r2SCAN+rVV10 gives monoclinic Tl3Pu2HfSe6 (space group C2/m) a net magnetic moment μ of 0.92 μB per atom.
r2SCAN gives orthorhombic Sr4Ag3Ga (space group Pmm2) a rigidity modulus of 13.5 GPa, a Young's modulus of 35.3 GPa, a ν of 0.30, a mass density of 4.90 g/cm³, an inverse volume compressibility of 29.4 GPa and a universal anisotropy index A^U of 0.80.
r2SCAN gives hexagonal Sc5Sb3N (space group P6_3/mcm) an average atomic basin volume of scandium from Bader analysis of 11.9 Å^3, an average atomic basin volume of antimony from Bader analysis of 35.2 Å^3 and an average atomic basin volume of nitrogen from Bader analysis of 14.7 Å^3.
r2SCAN gives orthorhombic LiBa2Ge3 (space group Fddd) a barium 5p occupation number per atom of 6.0, an occupied Ba 5p band centre relative to the VBM of -13.83 eV, a germanium 4s occupation number per atom of 1.5, an occupied Ge 4s band centre relative to the VBM of -8.17 eV, a germanium 4p occupation number per atom of 3.5 and an occupied Ge 4p band centre relative to the VBM of -2.14 eV.
r2SCAN+rVV10 shifted to the HSE06 gap predicts that orthorhombic SrGeSe2 (space group Pmc2_1) has a static refractive index n(0) of 3.10, an optical dielectric constant of 9.63, a refractive index at a wavelength of 589 nm of 3.29, a birefringence Δn at long wavelengths of 0.679, a refractive-index anisotropy at 589 nm of 0.760 and an energy at which direct absorption first reaches 1 per micrometre of 1.23 eV.
r2SCAN predicts that Ir-193 Moessbauer spectrometry of orthorhombic Ti3FeIr2Ga2Al (space group Amm2) has an average Mössbauer isomer shift (IS) referenced to iridium metal of 1.19 mm/s.
r2SCAN predicts that hexagonal CeZn5 (space group P6/mmm) has an average volume per atom of 17.4 Å³/atom. In the lab, CeZn5 (P6/mmm) shows a volume of 18.21 Å³/atom (diffraction).
HSE06 gives hexagonal NaInSn (space group P6_3mc) a computed electronic band gap of 0.00 eV.
r2SCAN gives monoclinic Cu2S2O7 (space group C2/c) a Cu-site Vzz of -7.32 ×10²¹ V/m², a quadrupole asymmetry parameter for copper of 0.83, a Cu NQCC (absolute value) of 38.9 MHz, a Cu NQR frequency ν_NQR (highest line) of 21.6 MHz, a S-site Vzz of 6.82 ×10²¹ V/m² and a quadrupole asymmetry parameter for sulfur of 0.41.
r2SCAN gives Ti10AlSb5 (space group I422) an unscreened plasma frequency of 2.06 eV, a root-mean-square Fermi velocity of 1.84 ×10⁵ m/s, a product of resistivity and mean free path of 23.4 ×10⁻¹⁶ Ω m², a lowest plasma frequency ωp of 1.63 eV, a highest plasma frequency ωp in any direction of 2.73 eV and a best-axis ρλ of 14.9 ×10⁻¹⁶ Ω m².
r2SCAN predicts that monoclinic Ce2NpZrN6 (space group P2_1/c) has a Zr-site Vzz of 4.84 ×10²¹ V/m², a quadrupole asymmetry parameter for zirconium of 0.88, a Zr NQCC (absolute value) of 20.6 MHz and a Zr NQR frequency ν_NQR (highest line) of 5.55 MHz.
r2SCAN+rVV10 gives rhombohedral Fr3Cu3As2 (space group R-3m) an E(VB) − E(VB−1) of 0.12 eV.
r2SCAN predicts that monoclinic Sc6PS5 (space group C2/m) has a bulk modulus B0 of 101 GPa.
r2SCAN gives Ti5AuZn6 (space group Immm) a Fermi-level DOS including spin-orbit effects of 0.39 per eV per atom.
r2SCAN gives Mg3PdAu2 (space group P4/mmm) an abs. cross section per particle volume (small sphere in water, 400–700 nm) of 15 μm²/μm³ and an abs. cross section per particle volume (small sphere in water, 700–1350 nm) of 2.2 μm²/μm³.
r2SCAN predicts that orthorhombic BaCa4Mg (space group Pmma) has a μ_0M_s of 0.005 T and a spin polarization P at the Fermi energy of 5 %.
r2SCAN predicts that WCrMnGa (space group F-43m) has a computed electronic band gap of 0.00 eV.
r2SCAN gives tetragonal Y2Ir3PtGe4 (space group P-4m2) a ΔEf of -0.85 eV atom⁻¹.
r2SCAN gives tetragonal LaPd6In (space group P4/mmm) a bulk modulus B0 of 134 GPa.
r2SCAN+rVV10 gives GdPo (space group P-6m2) (remark: Two compounds that might be among its lowest competing phases, Gd8Po3 (structure by analogy, space group C2/m, with 44 atoms in its primitive cell) and Gd2Po (structure by analogy, space group Pnma, with 36 atoms in its primitive cell), went uncalculated, so the energy above the hull may be too low) an energy above the convex hull of 0.0 meV per atom.
r2SCAN predicts that Na2Mn2TiSe6 (space group C2/m) has a highest spin moment in any atom-centred sphere of 3.80 Bohr magnetons.
r2SCAN gives tetragonal TiVZn2 (space group P4/mmm) an abs. cross section per particle volume (small sphere in water, 400–700 nm) of 15 μm²/μm³ and an abs. cross section per particle volume (small sphere in water, 700–1350 nm) of 5.2 μm²/μm³.
r2SCAN+U shifted to the HSE06 gap gives tetragonal Mg2ZnMnO4 (space group I-42m) a computed absorption onset relative to the band gap of 0.07 eV, an energy at which direct absorption first reaches 10 per micrometre of 4.99 eV, a coefficient of direct absorption for 589 nm light of 0.00 per μm and a η_max of an ideal 0.5 μm thick solar cell (direct transitions only) of 7.6 %.
r2SCAN gives BaAg2Al4 (space group Cmmm) an abs. cross section per particle volume (small sphere in water, 400–700 nm) of 11 μm²/μm³ and an abs. cross section per particle volume (small sphere in water, 700–1350 nm) of 3.5 μm²/μm³.
r2SCAN gives InMo6Se8 Chevrel phase a maximum ρλ over the transport axes of 45.2 ×10⁻¹⁶ Ω m².
r2SCAN predicts that orthorhombic Rh2IrGa4 (space group Cmmm) has a rhodium 4d occupation number per atom of 8.4, a Rh 4d-band center vs. EF (occupied states) of -3.06 eV, an iridium 5d occupation number per atom of 8.2, an Ir 5d-band center vs. EF (occupied states) of -2.97 eV, a gallium 4s occupation number per atom of 1.0 and a Ga 4s-band center vs. EF (occupied states) of -7.71 eV.
r2SCAN+rVV10 gives orthorhombic Fr2CuMnS4 (space group Fddd) a Fr-site Vzz of 14.9 ×10²¹ V/m², a quadrupole asymmetry parameter for francium of 0.86, a Cu-site Vzz of -0.45 ×10²¹ V/m², a quadrupole asymmetry parameter for copper of 0.09, a Cu NQCC (absolute value) of 2.37 MHz and a Cu NQR frequency ν_NQR (highest line) of 1.19 MHz.
r2SCAN predicts that Ba2InZrO6 (space group P4/mmm) has an In NQCC (absolute value) of 23.2 MHz and an In NQR frequency ν_NQR (highest line) of 3.87 MHz.
r2SCAN+rVV10 gives monoclinic Ca5PbTe6 (space group C2/m) a computed spin-orbit-corrected direct band-gap energy of 2.29 eV.
r2SCAN predicts that Rb3KZn2F9 (space group P-3m1) has a DOS(EF) of 0.27 per eV per atom.
HSE06 gives CaMnO(BO3) (space group Pnma) a computed Eg (direct) of 3.55 eV.
r2SCAN gives rhombohedral Cu3Pd3Se8 (space group R-3m) an average volume per atom of 20.1 Å³/atom.